Calculated properties

Ag7Ba8NaTe8F8 (I-4m2)
functional: r2SCAN+rVV10
volume: 24.8 Å³ per atom

ZnCdSb2 (P2_12_12_1)
functional: r2SCAN
volume: 26.9 Å³ per atom

CdNaSbS3 (C2/c)
functional: r2SCAN+rVV10
volume: 22.8 Å³ per atom

AgMnVO4 (Pnma)
functional: r2SCAN+rVV10
volume: 12.2 Å³ per atom

Al2Ca3P4 (C2/c)
functional: r2SCAN
volume: 22.3 Å³ per atom

HfNiRh2 (P4/mmm)
functional: r2SCAN
volume: 14.3 Å³ per atom

GaFeMgO4 (P4_122)
functional: r2SCAN
volume: 10.3 Å³ per atom

Ir5La (P6/mmm)
functional: r2SCAN
volume: 17.8 Å³ per atom
lab value: volume = 17.68 Å³/atom (diffraction)

anti-CdI2-type Ti2O (P-3m1), spin-unpolarized
functional: r2SCAN
volume: 12.1 Å³ per atom

CaSr4O5 (R-3m)
functional: r2SCAN
volume: 16.5 Å³ per atom

Ir4YB4 (P4_2/nmc)
functional: r2SCAN
volume: 11.9 Å³ per atom

RhPSe (P213)
functional: r2SCAN
volume: 16.5 Å³ per atom

IrSc6O12 (R-3)
functional: r2SCAN
volume: 11.3 Å³ per atom

monoclinic LiYO2 (P21/c)
functional: r2SCAN
volume: 13.0 Å³ per atom
lab value: volume = 12.87 Å³/atom (diffraction)

Cu3PtMg2 (R-3m)
functional: r2SCAN
volume: 14.7 Å³ per atom

TaTi5C5 (C2/m)
functional: r2SCAN
volume: 11.2 Å³ per atom